PET-OMAD-S (machine-learned potential) gives Nb2Hf5N7 (#12) (remark: without LO-TO splitting) a highest phonon wavenumber at q = 0 (without LO–TO splitting) of 606 1/cm.
SevenNet-0 (machine-learned potential) predicts that Ti2Zr (#191) ((0001)-plane biaxial strain: +0.5%) (remark: without LO-TO splitting) has a highest phonon wavenumber at q = 0 (without LO–TO splitting) of 134 1/cm.
DFT-r2SCAN gives zincblende SiGe (at 2 GPa) (remark: without LO-TO splitting) a highest phonon wavenumber at q = 0 (without LO–TO splitting) of 424 1/cm. Experimentally, Si0.5Ge0.5 (diamond-type random alloy, Fd-3m) has a highest zone-centre phonon of 490 cm⁻¹ (film, 300 K, Raman scattering).
DFT (LDA) gives NiNbSi (#216) (remark: without LO-TO splitting) a highest phonon wavenumber at q = 0 (without LO–TO splitting) of 314 1/cm.
DFT-PBE predicts that stannous fluoride (SnF2) (#92) (ε = +1.6% along [100], all other strain components zero) (remark: without LO-TO splitting) has a highest phonon wavenumber at q = 0 (without LO–TO splitting) of 415 1/cm.
SevenNet-0 (machine-learned potential) gives Li5FBr4 (#139) (remark: without LO-TO splitting) a highest phonon wavenumber at q = 0 (without LO–TO splitting) of 329 1/cm.
DFT-PBEsol predicts that alumina (Al2O3) (#160) (remark: without LO-TO splitting) has a highest phonon wavenumber at q = 0 (without LO–TO splitting) of 857 1/cm. Measurements on Al2O3 (corundum, R-3c) find a highest zone-centre phonon of 751 cm⁻¹ (ceramic, Raman backscattering).
PET-OMat-S (machine-learned potential) predicts that Al6CuIr (#187) (remark: without LO-TO splitting) has a highest phonon wavenumber at q = 0 (without LO–TO splitting) of 378 1/cm.
DFT-PBEsol predicts that CuAgBr2 (#166) (remark: without LO-TO splitting) has a highest phonon wavenumber at q = 0 (without LO–TO splitting) of 145 1/cm.
DFT-PBE gives GaIn3P4 (#8) (with the lattice vectors of In3GaAs4) (remark: without LO-TO splitting) a highest phonon wavenumber at q = 0 (without LO–TO splitting) of 282 1/cm.
GFN1-xTB (tight binding) predicts that rocksalt titanium carbide ((001)-plane biaxial strain: -0.75%) (remark: without LO-TO splitting) has a highest phonon wavenumber at q = 0 (without LO–TO splitting) of 404 1/cm.
DFT-PBEsol predicts that breithauptite (nickel antimonide) (#194) (remark: without LO-TO splitting) has a highest phonon wavenumber at q = 0 (without LO–TO splitting) of 263 1/cm.
MACE-MPA-0 (machine-learned potential) gives gallium tantalate (GaTaO4) (#26) (remark: without LO-TO splitting) a highest phonon wavenumber at q = 0 (without LO–TO splitting) of 756 1/cm.
DFT (LDA) predicts that AlInPAs (#156) (remark: without LO-TO splitting) has a highest phonon wavenumber at q = 0 (without LO–TO splitting) of 416 1/cm.
PET-OMAD-S (machine-learned potential) predicts that AlB2-type TaB2 (P6/mmm) (remark: without LO-TO splitting) has a highest phonon wavenumber at q = 0 (without LO–TO splitting) of 777 1/cm.
SevenNet-0 (machine-learned potential) gives AlB3N2As2 (#156) (remark: without LO-TO splitting) a highest phonon wavenumber at q = 0 (without LO–TO splitting) of 931 1/cm.
EAM (force field) predicts that 2H-gold ([1-100], [0001] shear strain component = +1.8%) (remark: without LO-TO splitting) has a highest phonon wavenumber at q = 0 (without LO–TO splitting) of 114 1/cm.
SevenNet-l3i5 (machine-learned potential) gives Al2BiLaO6 (#121) (remark: without LO-TO splitting) a highest phonon wavenumber at q = 0 (without LO–TO splitting) of 717 1/cm.
PET-OMat-S (machine-learned potential) gives CuAu-ordered AlGaAs2 (uniaxial strain ε = -1% along [001]) (remark: without LO-TO splitting) a highest phonon wavenumber at q = 0 (without LO–TO splitting) of 359 1/cm.
PET-OMat-S+D3(BJ) (machine-learned potential) predicts that Ga8Te2Se3S3 (Cm) (remark: without LO-TO splitting) has a highest phonon wavenumber at q = 0 (without LO–TO splitting) of 310 1/cm.
PET-MAD-S 1.6 (machine-learned potential) predicts that zirconium silicon sulfide (ZrSiS) (#129) (uniaxial strain ε = -0.8% along [100]) (remark: without LO-TO splitting) has a highest phonon wavenumber at q = 0 (without LO–TO splitting) of 330 1/cm. In the lab, unstrained ZrSiS (tetragonal PbFCl-type, P4/nmm) shows a highest zone-centre phonon of 347 cm⁻¹ (single crystal, 300 K, Raman spectroscopy).
PET-MAD-S 1.6 (machine-learned potential) gives MoWP2As2 (#8) (remark: without LO-TO splitting) a highest phonon wavenumber at q = 0 (without LO–TO splitting) of 390 1/cm.
r2SCAN+D3(BJ)+SOC predicts that AlBNSb (#187) (with the lattice vectors of AlBNAs) (remark: without LO-TO splitting) has a highest phonon wavenumber at q = 0 (without LO–TO splitting) of 1184 1/cm.
DFT-PBEsol predicts that niobium iron antimonide half-Heusler (remark: without LO-TO splitting) has a highest phonon wavenumber at q = 0 (without LO–TO splitting) of 271 1/cm.
PET-OMat-S (machine-learned potential) predicts that Al2In4P3Sb3 (#156) (remark: without LO-TO splitting) has a highest phonon wavenumber at q = 0 (without LO–TO splitting) of 418 1/cm.
SevenNet-l3i5 (machine-learned potential) predicts that SrTi2SnO6 (R32) (remark: without LO-TO splitting) has a highest phonon wavenumber at q = 0 (without LO–TO splitting) of 767 1/cm.
r2SCAN+D3(BJ) predicts that bulk Janus 3R-MoSSe ((0001)-plane biaxial strain: -3%) (remark: without LO-TO splitting) has a highest phonon wavenumber at q = 0 (without LO–TO splitting) of 456 1/cm. In the lab, MoSSe (Janus 2H-type monolayer, P3m1) shows a highest zone-centre phonon of 444 cm⁻¹ (monolayer, 10 K, Raman).
DFT-PBEsol predicts that AlGaNP (#156) (remark: without LO-TO splitting) has a highest phonon wavenumber at q = 0 (without LO–TO splitting) of 543 1/cm.
PET-OMat-S (machine-learned potential) gives HgCdC2S6 (#148) (remark: without LO-TO splitting) a highest phonon wavenumber at q = 0 (without LO–TO splitting) of 850 1/cm.
PET-OMat-S (machine-learned potential) predicts that AlGa2As3 (#44) (uniaxial strain ε = +0.8% along [010]) (remark: without LO-TO splitting) has a highest phonon wavenumber at q = 0 (without LO–TO splitting) of 343 1/cm.
DFT-PBEsol predicts that rocksalt magnesium selenide (#225) ((111)-plane biaxial strain: -1.2%) (remark: without LO-TO splitting) has a highest phonon wavenumber at q = 0 (without LO–TO splitting) of 200 1/cm.
PW91 predicts that fluorite magnesium fluoride (#225) (remark: without LO-TO splitting) has a highest phonon wavenumber at q = 0 (without LO–TO splitting) of 387 1/cm. In the lab, MgF2 (rutile, P42/mnm) shows a highest zone-centre phonon of 511.2 cm⁻¹ (single crystal, 300 K, Raman spectroscopy).